## BiSbSe2Te, 2D sheet
LAK results
ionization energy: 5.76 eV

## calcium iodide, 2D sheet, cell parameters taken from PbI2
HSE06@PBE results
calculated minimum direct energy gap: 5.734 eV

## Pb2SeTe (space group P4/mmm), -0.75% strain applied along the [110] axis
PET-OMAD-S (machine-learned potential) results
energy difference ΔE with respect to the unstrained lattice: 0.686 meV/atom
uniaxial tensile stress (negative in compression): -0.954 GPa

## VCdO3 (space group Cmmm)
DFT (LDA) results
remark: without LO-TO splitting
highest optical phonon frequency at Γ: 876 cm^-1

## ReMo (space group Cmmm)
DFT-PBE results
electronic DOS in a window of about ±0.2 eV centered on the Fermi energy: 0.936 states/eV per atom
Fermi velocity averaged over the Fermi surface: 6.834 10⁵ m/s
total energy with respect to the Cmm2 structure: -21.08 meV/atom

## rocksalt tin telluride, (001)-plane biaxial strain: +1%
DFT-PBEsol results
V/N: 31.7 A^3/atom
experiment: unstrained SnTe (Fm-3m): volume = 31.55 Å³/atom (diffraction)

## ZrHfGe2Se8 (space group C222), 1 GPa
DFT-PBEsol results
longest center-to-vertex distance in the Zr coordination polyhedron: 2.630 Å
ΔV/V0: -1.877 %

## HfW2Mo3N6 (space group P-3m1), at 8 GPa
revPBE results
electronic DOS in a window of about ±0.4 eV centered on the Fermi energy: 0.383 states/eV per atom